Simulation summary

Crystal  Symmetry  Case  Theory  Remark  Magnetization M [μ_B/atom]  experiment
FePtNi2  Pmmm  (110) surface, 4.2 Å film  r²SCAN  -  1.31  -
MnP-type CrAs(010) surface  -  7.2 Å thick  r²SCAN  -  1.50  -
Co3Pd  Pmmm, orthorhombic  -  GGA-PBEsol  -  1.39  -
hexagonal FeGe  P6/mmm, hexagonal  -  GGA-PBE  -  0.66  FeGe (cubic B20, P213): saturation moment per atom 0.5 μB
VCrO2Cl2  Pmm2, orthorhombic  nanosheet, 1L nanosheet  LDA+U  -  0.83  -
LuFeNiB2C  I-4m2, tetragonal  -  SCAN  -  0.21  -
rhombohedral CrBr3  -  -  LDA+U  -  0.75  saturation moment per atom 0.7725 μB (SQUID magnetometry)
B19 TiAu  Pmma  -  GGA-PBEsol  -  0.25  -
Heusler MnNi2Ge(110) surface  Fm-3m, cubic  8.1 Å thick  GGA-PBEsol  -  1.05  -
FeCo3Ni4B4  Amm2, orthorhombic  -  r²SCAN  -  0.58  -
B2 CoFe(110) surface  -  7.9 Å thick  GGA-PBEsol  -  2.23  -
L11 NiCu  -  -  GGA-PBE  -  0.08  -
RbGdS2  R-3m  (11-20) surface, 4.1 Å film  GGA-PBEsol  -  1.75  -
CuCrF4(100) surface  Cmmm, orthorhombic  13.5 Å thick  GGA-PBEsol  -  0.55  -
Mn2AlB2 MAB phase  Cmmm, orthorhombic  -  TPSS  -  0.18  -
Fe2MnPtNi4  Pmm2  -  DFT-LDA  -  1.39  -
Fe2CoCu  Pmmm, orthorhombic  -  DFT-LDA  doubtful  1.46  -
pyrochroite H2MnO2  P-3m1  sheet, 2 layers  rev-vdW-DF2  not the ground state  1.00  -
PtNi2(001) surface  P2/m, monoclinic  18.8 Å thick  vdW-DF-cx  -  0.55  -
FeB-type MnB  Pnma  -  r²SCAN  -  1.02  saturation moment per atom 0.97 μB (0 K)
Fe2PtPd(110) surface  Pmmm, orthorhombic  8.7 Å thick  GGA-PBE  -  1.69  -
CrAsBr  P3m1, trigonal  nanosheet, 1L nanosheet  rev-vdW-DF2  -  0.67  -
rocksalt NiO  -  -  GGA-PBE  not the ground state  0.80  -
Fe3PtPdNi(010) surface  Amm2, orthorhombic  7.4 Å thick  GGA-PBEsol  -  1.68  -